DFT results

DFT (PBEsol) gives Pt2TiLa [Fm-3m] (remark: not the ground state; without LO-TO splitting) a highest optical phonon frequency at Γ of 157 1/cm.

DFT (PBEsol) predicts that CdLi6Cl8 [Fm-3m] has a conduction-band effective mass of 0.47 m0.

DFT (PBE) predicts that NiPtGe [I-4m2] ((001) in-plane biaxial strain of -2.25%) has a unit cell dimension a of 3.782 Å, a c of 6.433 Å, a crystal density of 11.78 g/cm³, a nearest-neighbor distance averaged over all atoms of 2.482 Å, a d_min(Ge–first shell) of 2.482 Å and a longest center-to-vertex distance in the Ge coordination polyhedron of 2.482 Å.

AM05 predicts that Mo2CrTi3N6 [P-6] ((0001) in-plane biaxial strain of +1.5%) has a magnetic moment per atom of 0.0 μB/atom.

DFT-LDA predicts that perovskite MnTlF3 (ε_[001] = +1.5%, uniaxial) has a magnetic moment per atom of 0.0 μB/atom.

rev-vdW-DF2 predicts that CuGeO2 [Cmc21] has an E_f of -0.9 eV atom⁻¹.

rVV10+U gives Mn2OSe [P-4m2] ((001) in-plane biaxial strain of +2%) a magnetic moment per atom of 0.0 μB/atom.

r2SCAN meta-GGA gives InGaAlN3 [P3m1] (remark: doubtful: it includes the strain energy of another functional's geometry) an E_f of -0.7 eV atom⁻¹.

AM05 predicts that InVC2 [R3m] has a hole effective mass (harmonic mean over directions) of 0.810 m0.

PET-OMat-S (machine-learned potential) predicts that Mn3Nb3Li4Te2O16 [Cm] (ε_[010] = -1.2%, uniaxial) (remark: not the ground state) has a cell volume per atom of 13 Å3/atom.

PBE+D2 predicts that B2 AlFe has a magnetic moment per atom of 0.3 μB/atom.

DFT (PBEsol) gives CSi2 [P-3m1] (ε_[11-20] = +1.5%, uniaxial) a unit cell dimension a of 3.210 Å, a c of 8.589 Å, a crystal density of 2.934 g/cm³, a nearest-neighbor distance averaged over all atoms of 1.910 Å, a d_min(C–first shell) of 1.893 Å and a longest center-to-vertex distance in the C coordination polyhedron of 1.955 Å.

DFT (PBE) gives GaTlCs2Cl3F3 [R3m] a cell volume per atom of 27 Å3/atom.

r2SCAN meta-GGA predicts that CSiO4 [P321] has an E_f of -1.8 eV atom⁻¹.

PET-OMAD-S (machine-learned potential) gives AlBNP [R3m] an E_f of -0.8 eV atom⁻¹.

MACE-MPA-0 (machine-learned potential) predicts that Hg2Cd4STe5 [P3m1] has a K_0 of 34 GPa.

PW91 gives Ni2Cu5 [C2/m] (-3% biaxial strain in the (001) plane) a cell volume per atom of 11 Å3/atom.

DFT (PBE) gives Ti2WHfO8 [P-4m2] ((110) in-plane biaxial strain of +1%) a strain component in the direction normal to (110) of -0.950 %.

HSE06 hybrid DFT gives cubic perovskite TiSrO3 ((001) in-plane biaxial strain of +3%) a theoretical E_g^dir of 3.489 eV. Experiment gives unstrained TiSrO3 (perovskite, Pm-3m) a smallest direct gap of 3.75 eV (ellipsometry).

PET-OMat-S (machine-learned potential) predicts that 2H-SiC (starting from the wurtzite structure) has an energy per atom referenced to form 1 in space group P63mc of 4.26 meV per atom.

WC predicts that TaSbO5 [P1] (P1 order with 67% unlike pairs) (remark: doubtful) has a hole effective mass (harmonic mean over directions) of 2.259 m0.

DFT (PBEsol) gives ZrHf2CN2 [Imm2] (remark: doubtful: it includes the strain energy of another functional's geometry) an E_f of -1.8 eV atom⁻¹.

PBE+D3(BJ) predicts that Cd2HgZnS4 [P3m1] (+1.6% biaxial strain in the (0001) plane, other dimensions held) has a conduction-band effective mass of 0.09 m0.

DFT (PBE) gives In5P2AsSb2 [Cm] (remark: doubtful: it includes the strain energy of another functional's geometry) an E_f of -0.2 eV atom⁻¹.

DFT (PBEsol) gives InAl2N3 [P3m1] (-1.5% biaxial strain in the (0001) plane) a strain component in the direction normal to (0001) of 0.698 %.

DFT-LDA predicts that Rh3YC [Pm-3m] (ε_[111] = -1.5%, uniaxial) (remark: without LO-TO splitting) has a highest optical phonon frequency at Γ of 432 1/cm.

r2SCAN meta-GGA gives ThGeO4 [I41/a] (+1.5% biaxial strain in (001), no Poisson relaxation) (remark: doubtful) a hole effective mass (harmonic mean over directions) of 1.748 m0.

r2SCAN meta-GGA gives YSc3InN5 [Imm2] (at 15 GPa) a longest center-to-vertex distance in the N coordination polyhedron of 2.339 Å and a relative volume variation of -6.479 %.

DFT (PBEsol) predicts that Pt2Cu [I4/mcm] has a N(E) within ~0.2 eV of E_F of 1.073 states/eV per atom.

EAM (force field) gives PtPb4 [P4/nbm] (at 3 GPa) (remark: doubtful: it relaxed to a cell whose proportions differ from the given one's by over 8%) a cell volume per atom of 27 Å3/atom. In the lab, PtPb4 (P4/nbm) at ambient pressure shows a volume of 26.55 Å³/atom (diffraction).

GLLB-SC predicts that HgP2 [P43212] has a theoretical band gap of 2.0 eV.

DFT (PBEsol) gives HfZn [Pm-3m] a K_0 of 128 GPa.